the product complex of the gas-phase reaction Al(CH3)3 + SiH(OSiH3)3 → AlH(CH3)2 + Si(CH3)(OSiH3)3, singlet; second reactant: a molecular model of a hydride; surface modeled: silica
functional: ωB97X-D3(BJ)
scissile Al–C bond distance: 3.75 Å
Mayer bond index of the Al-C bond that the reaction cleaves: 0.00
scissile Si–H bond distance: 2.83 Å
Mayer bond index of the Si-H bond that the reaction cleaves: 0.07
Al–H distance (bond formed in the reaction): 1.61 Å
Al-H Mayer bond order (bond formed by the reaction): 0.82

CuAu-ordered GaAlAs2, Bi on Al's site, an ordered alloy
functional: r2SCAN with HSE06 band edges
remark: a further charge may be stable
highest stable charge state: 2 e
lowest stable charge state: 0.00 e

amorphous In-Ga-Zn-O (In:Ga:Zn = 5:1:3), O atom (neighbours Zn at 2.07 Å (which has 4 O), In at 2.09 Å (6 O), In at 2.11 Å (6 O), In at 2.20 Å (5 O); 2.5 Å from the defect) at interstitial H (charge -1; as H on metal; nearest metals Zn at 1.7 Å, In at 2.0 Å, In at 3.0 Å, Zn at 3.1 Å and In at 3.5 Å)
functional: HSE06 on r2SCAN geometries
remark: such values missed their lab check; a learned potential made the glass; usually not the lowest form at this charge
¹⁷O C_Q: 1.64 MHz
EFG asymmetry parameter η: 0.86

Zn-Si co-doped wurtzite GaN with 8.33% Zn and 8.33% Si on the cation sites, (0001) film, in-plane biaxial strain 0%, a single quasi-random Ga40Zn4Si4N48 configuration
functional: r2SCAN+rVV10
ECN of Ga: 3.9
average first-shell bond length of Ga: 1.938 Å
ECN of Zn: 4.0
average first-shell bond length of Zn: 2.009 Å
ECN of Si: 4.0
average first-shell bond length of Si: 1.783 Å

gas-phase abstraction CuI + H → Cu + HI
functional: ωB97M-V//ωB97X-D3(BJ)
remark: this method missed its lab check on transition metals' reaction enthalpies
ΔH_rxn at 298 K: -19.5 kJ/mol
reaction free energy ΔG at 100 °C and 1 bar: -20.3 kJ/mol
reaction free energy ΔG at 200 °C and 1 bar: -20.3 kJ/mol
reaction free energy ΔG at 300 °C and 1 bar: -20.1 kJ/mol
reaction free energy ΔG at 400 °C and 1 bar: -19.9 kJ/mol

Pt3Bi2Se2 [I213], DFT-r2SCAN optimised crystal structure
functional: HSE06 + Boltzmann transport with a constant relaxation time
remark: the same calculation in r2SCAN missed its lab check on Hall coefficients for a constant mean free path
low-field ordinary Hall constant at 295 K (positive if hole-like): 8.81 ×10⁻¹⁰ m³/C

MoSi2, step along [1-11] on the (110) surface, C11b structure, unreconstructed, one layer high, from the vicinal (3 2 -1) surface with terraces 9.8 Å wide, third lowest-energy edge termination in PBEsol at midway chemical potentials, whose least coordinated atom is Mo with 5 neighbours, with 1 fewer Si atom per period than the crystal and its terraces would have
functional: PBEsol
remark: such dipoles came out smaller than the few measured ones
step dipole moment per repeat unit (positive when it reduces the work function): 0.423 D

amorphous In-Ga-Zn oxide (In:Ga:Zn = 1:1:4), O atom (bonded to 4 Zn; 3.11 Å from the defect) at an O vacancy holding two H (charge 0; as two H on metals; the missing O was bonded to 1 Ga and 2 Zn; nearest metals Zn at 1.8 Å, Zn at 1.9 Å, Ga at 2.4 Å, Zn at 3.3 Å and Ga at 3.3 Å)
functional: r2SCAN
remark: such values missed their lab check; a learned potential made the glass; the sign means little, as η is near 1
¹⁷O C_Q: -2.28 MHz
EFG asymmetry parameter η: 0.92

diamond cubic Si [Fd-3m], iodine substitutional (I_Si), under the most favourable growth conditions for the dopant, Δμ_I = -1.06 eV and Δμ_Si = 0 eV relative to the elemental phases
functional: r2SCAN with HSE06 band edges
remark: not converged with the cell's size; an unsure finite-size correction; not checked against measurements
defect formation energy ΔHD,q (q = +3, EF = EV): 3.85 eV

gaseous C2F5CH2OH, name: 2,2,3,3,3-pentafluoro-1-propanol
functional: r2SCAN-D4//ωB97X-D3(BJ)
remark: not checked against measurements
adiabatic electron affinity (AEA) with the anion as a loose complex of fragments: 0.54 eV
anion VDE (anion is a weakly bound complex of fragments): 4.13 eV

CaCu2Si2 [I4/mmm]
functional: r2SCAN
cell length a: 4.035 Å
lattice parameter c: 9.851 Å
measured: a = 4.04, c = 10 Å (diffraction)

Si3N4/Al0.25Ga0.75N (polar faces), Al dangling bond (backed by three N) (charge +1; 1.2 Å into the Al0.25Ga0.75N from the interface at the metal face (0001) of Al0.25Ga0.75N; nearest its centre are Al at 0.0 Å, N at 1.8 Å and N at 1.8 Å) in a stack
functional: PBEsol on HSE06 geometries
remark: atoms' shifts narrowly missed their lab check; one small model of the interface
defect-induced ΔEB(Ga 2p) (initial state, one atom 2.8 Å from the defect center, higher of 2 distinct values there): 0.58 eV
initial-state Al 2p XPS shift produced by the defect at a single atomic site 3.2 Å from its center: 0.36 eV
initial-state Ga 2p XPS shift produced by the defect at a single atomic site 3.2 Å from its center: 0.37 eV
defect-induced Ga 2p core-level binding energy shift (initial-state approximation, mean of 3 atoms at 3.3 Å from the defect centre): 0.32 eV
initial-state Ga 2p XPS shift produced by the defect at a single atomic site 3.4 Å from its center: 0.34 eV
initial-state N 1s XPS shift produced by the defect at a single atomic site 3.6 Å from its center: 0.31 eV

α-cristobalite SiO2(101) surface with 4.9 single silanol groups per nm², band of the O-H stretch of weakly hydrogen-bonded OH bonded to Si (one mode per cell) at the reacting site after the step O-HfCl3* + N2H4 → O-HfCl2(NHNH2)* + HCl (earlier: HfCl4 binds at O-H and loses Cl as HCl), lateral cell size 1.6 nm²
functional: r2SCAN+rVV10
remark: such values missed their lab check in r2SCAN+rVV10; the product may have lower forms; rough for a hydrogen-bonded group
anharmonicity-corrected wavenumber (Morse model): 3540 cm-1

the aqueous equilibrium [Ti(H2O)6]³⁺ + Cl⁻ ⇌ [TiCl(H2O)5]²⁺ + H2O
functional: LC-ωPBE-D3(BJ)/SMD//B3LYP-D4 with no outer waters
remark: the same calculation in ωB97M-V/SMD missed its lab check; the method's mean absolute error on like measurements is 8.8 log units
binding constant expressed as log10 K at 25 °C: 11.6

polar orthorhombic (Pca21) ZrO2 with Al on 18.8% of the cation sites and compensating vacancies on 4.69% of the O sites, stress-free, one quasi-random Zr26Al6O61 cell
functional: r2SCAN
remark: not checked against measurements; the polar phase is strongly distorted
Hill average of the bulk modulus, KH: 178 GPa
Hill-averaged shear modulus: 73 GPa

a free-standing (001) film of 6 cation layers cut from polar orthorhombic (Pca21) Hf0.5Zr0.5O2, polar axis c, Hf and Zr in alternate planes, with 1 NH3 taken up on each face per 26 Å² cell, faces named by its polarization as cut
functional: LDA on r2SCAN+rVV10 geometries
remark: not checked against measurements; the film left that phase as it relaxed, and what it became depends on the search
surface excess energy per unit area relative to the parent crystal and gaseous NH3 at 0 K, averaged over both sides: 0.715 J/m²
E_form from bulk monoclinic P21/c and free molecular NH3 at 0 K: 240.6 meV per cation

a-InGaO (In:Ga = 3:1), In atom (bonded to 6 O; 2.59 Å from the defect) at interstitial H (charge -1; as a hydroxyl; nearest metals Ga at 2.5 Å, Ga at 2.5 Å, In at 2.5 Å, In at 2.6 Å and In at 2.7 Å)
functional: r2SCAN
remark: not checked against measurements; a learned potential made the glass; metals trap two of the electrons, and in HSE06 such forms are almost never as stable as charge +1; without the cell's charged background, about 0.2 eV higher per unit of positive charge; with the core hole its sign may differ
initial-state In 1s core-level shift (CLS) from the mean In binding energy in the defect-free film: 0.03 eV
initial-state In 1s core-level binding energy shift relative to the same atom in the defect-free structure: -0.17 eV

InGaZnO4 in the amorphous state, O atom (bonded to 2 In and 1 Ga; 2.49 Å from the defect) at interstitial H (charge -1; as H on metal; nearest metals Zn at 1.7 Å, Zn at 1.7 Å, Ga at 2.2 Å, In at 2.8 Å and In at 3.0 Å)
functional: LAK on r2SCAN geometries
remark: such values missed their lab check; a learned potential made the glass; usually not the lowest form at this charge
¹⁷O C_Q: 4.33 MHz

Ba-doped polar orthorhombic HfO2 (Pca2₁) with Ba on 3.12% of cation sites and charge-compensating vacancies on 1.56% of O sites, (001) layer under equibiaxial strain of +2%, one Hf31BaO63 special quasi-random cell, domain-wall-free switching through Pbcm with oxygen displaced across the cation layers
functional: r2SCAN+rVV10
remark: this method missed its lab check; real films switch at far lower fields
intrinsic Ec from the steepest slope of the path (forward): 17.6 MV/cm
theoretical intrinsic coercivity from the steepest slope of the polarization-reversal path, backward: 17.1 MV/cm

surface reaction CH3N(CH3)CHCHN(CH3)CH3_ads → CH3N(CH3)CHCN(CH3)CH3_ads + H_ads on single-crystal Co(0001)
functional: r2SCAN+rVV10//rev-vdW-DF2
remark: the same calculation in rev-vdW-DF2 missed its lab check
activation energy from the adsorbed reactant: 0.50 eV
transition-state level on the energy profile, with the gas-phase reactant as zero: -1.71 eV

Ti_3/F-TiN(111) (full F layer on the next N sites), lowest-energy isomer located, incl. any surface reaction
functional: PBEsol
remark: the same calculation in r2SCAN+rVV10 missed its lab check; it reacts with the surface, and a lower structure may well be missing; an idealized termination
cluster binding energy per atom vs. separated adatoms on the surface (positive = bound): 1.37 eV
per-atom energy with the bulk metal as zero: 1.07 eV
Eb/n relative to isolated gas-phase atoms (positive = bound): 4.75 eV

Ta [Im-3m], free-standing 0.65 nm diameter [100] nanowire, 6 atoms per period
functional: r2SCAN
density of states at the Fermi level: 1.31 states/(eV atom)

N_O in amorphous In-Zn oxide (In:Zn = 2:1), mean over 4 sites with 4 In around the replaced O
functional: HSE06
remark: a learned potential made the glass; not checked against measurements, and a related check on crystals missed; a single hole may be bound too weakly
(+/0) level's depth below the conduction band minimum: -0.24 eV
(0/−) level's depth below the conduction band minimum: 0.29 eV
(+/0) level relative to the valence band maximum: 2.13 eV
(0/−) level relative to the valence band maximum: 1.60 eV

unsupported 6-cation-layer (001) slab cleaved from ferroelectric o-HfO2 (Pca21), polar axis c, 1×2 cell, with 2 × (OH⁻ added on the positive face and H⁺ added on the negative face), doped with 1 Al for Hf and 1 F for O per 52 Å² cell, dopants in the outermost cation layer at the polarization's positive face
functional: r2SCAN+rVV10
remark: not checked against measurements
solution energy (taking up corundum and HF and giving off monoclinic HfO2 and H2O): -1.353 eV per Al

wurtzite InN [P63mc], interstitial molybdenum atom (Mo_i), with the chemical potential of molybdenum at -1.07 eV with respect to the elemental reference phase
functional: r2SCAN with HSE06 band edges
remark: an unsure finite-size correction; a lower state may be missing; not checked against measurements
defect formation energy ΔHD,q (q = +5, EF = EV): 0.63 eV
defect formation energy at mid-gap: 2.33 eV

an O vacancy near the interface of amorphous HfO2 on amorphous InGaZn4O7, 1.8 Å into the amorphous HfO2 from interface 2, total charge +1, reaction: H in the O vacancy → the vacancy + H on a nearby anion
functional: r2SCAN
remark: one path at one site in one model; the products have a lower arrangement; only H's modes are counted; not checked against measurements
ZPE(TS) − ZPE(initial state), H isotope: -0.090 eV
zero-point energy correction to the forward activation energy, with deuterium: -0.064 eV
zero-point energy correction to the reverse barrier for hydrogen: -0.200 eV
ZPE(transition state) − ZPE(final state) for deuterium: -0.141 eV
reaction-energy shift from zero-point motion for ¹H: 0.110 eV
zero-point energy contribution to ΔE of reaction, with deuterium: 0.078 eV

zircon (ZrSiO4), scandium on the zirconium site (Sc_Zr)
functional: r2SCAN with HSE06 band edges
remark: this method missed its lab check
highest stable charge state: 1 e
lowest stable charge state: -1 e

Ru [P63/mmc], dissolved Ti
functional: optB86b-vdW on r2SCAN geometries
remark: the same calculation in r2SCAN missed its lab check on differences between solutes
equilibrium vacancy-mechanism diffusion activation energy Q, measured from its lowest-energy site: 5.04 eV

F on O's site in a stack of amorphous HfO2 between W(110) electrodes with 6.2 more O per nm², 9.5 Å from the electrode's outer plane at interface 1, in the amorphous HfO2, at a site bonded to 4 Hf, 8.8×10¹³ per cm²
functional: HSE06
remark: one site in one model
defect charge state q at the Fermi level of the electrode: 1 e
defect-to-electrode electron transfer (Bader charge analysis): 0.44
shortest bond length of the F atom, to Hf: 2.2 Å
Bader effective charge of the F atom (negative = electrons gained): -0.82 e

gas-phase dissociation SiEt2Cl2 → SiEt2Cl + Cl
functional: PBE0-D3(BJ)//ωB97X-D3(BJ)
remark: not checked against measurements
ΔE_diss(0 K): 4.85 eV

unsupported 4-cation-layer slab model of the rutile (P42/mnm) GeO2 (100) surface, nothing adsorbed on either face
functional: r2SCAN+rVV10
remark: not checked against measurements
⟨d_bond⟩ in cation layer 1 from the surface (both faces averaged): 1.862 Å
⟨d_bond⟩ in cation layer 2 from the surface (both faces averaged): 1.886 Å

gaseous YO, name: yttrium monoxide
functional: binary-encounter-Bethe (BEB) theory on Hartree-Fock orbitals with an ωB97M-V threshold
remark: not checked against measurements; Hartree-Fock's electronic state may differ from DFT's
maximum total ionisation cross section by electron impact: 7.12 Å²
electron energy E_max at peak ionization cross section: 59 eV